GGA-PBEsol predicts that a (001)-oriented surface of B1 ScN (6.7 Å thick) has a conduction band minimum below the vacuum level of 3.48 eV. LDA predicts that a sheet of InS (P63/mmc) (1 layer) has a conduction band minimum below the vacuum level of 4.72 eV. LDA gives a nanosheet of rhombohedral GaS (R3m, No. 160) (2-layer stack) a conduction band minimum below the vacuum level of 4.16 eV. GGA-PBEsol predicts that a (100)-oriented surface of orthorhombic Li₂Sr₂CTe (Pmn2₁, No. 31) (4.1 Å thick) has a conduction band minimum below the vacuum level of 2.16 eV. HSE06 predicts that a sheet of ZrSnS4 (P2/m) (2 layers) has a conduction band minimum below the vacuum level of 6.15 eV. r²SCAN+rVV10 gives a sheet of AgBiOCl2 (Cmcm) (2 layers) (remark: doubtful: the cells may differ in a second way, such as a distortion that only some of them made, so their differences needn't come from the stated change) a conduction band minimum below the vacuum level of 3.79 eV. LDA predicts that a (010)-oriented surface of beta-Ag₂Te (P2₁/c, No. 14) (6.6 Å thick) has a conduction band minimum below the vacuum level of 4.52 eV. PBE+D3(BJ) predicts that a nanosheet of monoclinic BiSbSeTe₂ (C2/m, No. 12) (1-layer) has a conduction band minimum below the vacuum level of 4.33 eV. r²SCAN+D3(BJ)-ATM predicts that a (110)-oriented surface of tetragonal Mg₃Zn₂O₅ (I4/mmm, No. 139) (4.2 Å thick) has a conduction band minimum below the vacuum level of 2.41 eV. GGA-PBE predicts that a (100)-oriented surface of orthorhombic In₃NAs₂ (Imm2, No. 44) (4.0 Å thick) has a conduction band minimum below the vacuum level of 3.65 eV. PBEsol+D3 predicts that a (010)-oriented surface of monoclinic SnSiO₄ (P2₁/c, No. 14) (4.6 Å thick) has a conduction band minimum below the vacuum level of 5.83 eV. HSE06@PBE predicts that the (110) surface of ZnTe (F-43m) (15.0 Å film) has a conduction band minimum below the vacuum level of 3.09 eV. In the lab, ZnTe (F-43m) shows an electron affinity of 3.53 eV. revPBE predicts that a (010)-oriented surface of orthorhombic HfZrO₄ (Pmmn, No. 59) (5.4 Å thick) has a conduction band minimum below the vacuum level of 1.95 eV. GGA-PBEsol gives a (112̄0)-oriented surface of CuPt-ordered InGaSb₂ (4.5 Å thick) a conduction band minimum below the vacuum level of 3.84 eV. PBE+D3(BJ) gives a nanosheet of rhombohedral YBiI₆ (R3, No. 146) (1-layer) a conduction band minimum below the vacuum level of 3.40 eV. LDA+SOC predicts that a nanosheet of hexagonal Ga₂SeS (P6₃mc, No. 186) (4-layer stack) (remark: doubtful) has a conduction band minimum below the vacuum level of 4.05 eV. vdW-DF-cx gives a (100)-oriented surface of monoclinic Pb₅SeTe₄ (C2/m, No. 12) (13.2 Å thick) a conduction band minimum below the vacuum level of 3.85 eV. LDA predicts that a sheet of ScGe2SbSe5 (P3m1) (1 layer) (remark: doubtful) has a conduction band minimum below the vacuum level of 4.43 eV. GGA-PBE predicts that a (112̄0)-oriented surface of trigonal InGaNAs (P3m1, No. 156) (7.5 Å thick) has a conduction band minimum below the vacuum level of 4.44 eV. LDA predicts that a (010)-oriented surface of orthorhombic V₂O₅ (Pmmn, No. 59) (11.6 Å thick) has a conduction band minimum below the vacuum level of 5.84 eV. Experimentally, V2O5 (Pmmn) has an electron affinity of 6.46 eV. RPBE gives a (112̄0)-oriented surface of rhombohedral Mg₂LaTaO₆ (R3̄, No. 148) (5.6 Å thick) a conduction band minimum below the vacuum level of 1.96 eV. LDA predicts that a (112̄0)-oriented surface of hexagonal SiSn (P6₃mc, No. 186) (H-passivated thin film, t = 8.5 Å) has a conduction band minimum below the vacuum level of 3.49 eV. GGA-PBE predicts that a (001)-oriented surface of rock-salt YN (Fm3̄m, No. 225) (17.2 Å thick) has a conduction band minimum below the vacuum level of 3.05 eV. PBE+D3(BJ) predicts that a sheet of SbBr3 (R-3) (1 layer) has a conduction band minimum below the vacuum level of 4.17 eV. HSE06@PBE gives a sheet of In2TeSe (P63mc) (1 layer) (remark: doubtful) a conduction band minimum below the vacuum level of 3.92 eV. HSE06 gives a (100)-oriented surface of theta-Al₂O₃ (11.6 Å thick) a conduction band minimum below the vacuum level of 2.13 eV. As measured, Al2O3 (phase not stated) has an electron affinity of 1.92 eV. LDA gives a nanosheet of trigonal HfSSe (P3̄m1, No. 164) (2-layer stack) (remark: doubtful) a conduction band minimum below the vacuum level of 5.33 eV. GGA-PBEsol gives a (100)-oriented surface of tetragonal BaBiO₂Br (I4mm, No. 107) (8.1 Å thick) a conduction band minimum below the vacuum level of 2.84 eV. PBE0@PBE gives a nanosheet of r-BN (3-layer stack) (remark: doubtful) a conduction band minimum below the vacuum level of 0.47 eV. In the lab, BN (cubic, F-43m) shows an electron affinity of -0.3 eV. r²SCAN predicts that a nanosheet of monoclinic MnPtS₄ (P2/m, No. 10) (1-layer) has a conduction band minimum below the vacuum level of 5.38 eV. AM05 predicts that a (010)-oriented surface of monoclinic HfO₂ (P2₁/c, No. 14) (5.2 Å thick) has a conduction band minimum below the vacuum level of 1.30 eV. Experiment gives HfO2 (phase not stated) an electron affinity of 2.5 eV. HSE06@PBE gives a (001)-oriented surface of monoclinic Ge₂Si₃ (C2/m, No. 12) (H-passivated thin film, t = 10.6 Å) a conduction band minimum below the vacuum level of 3.33 eV.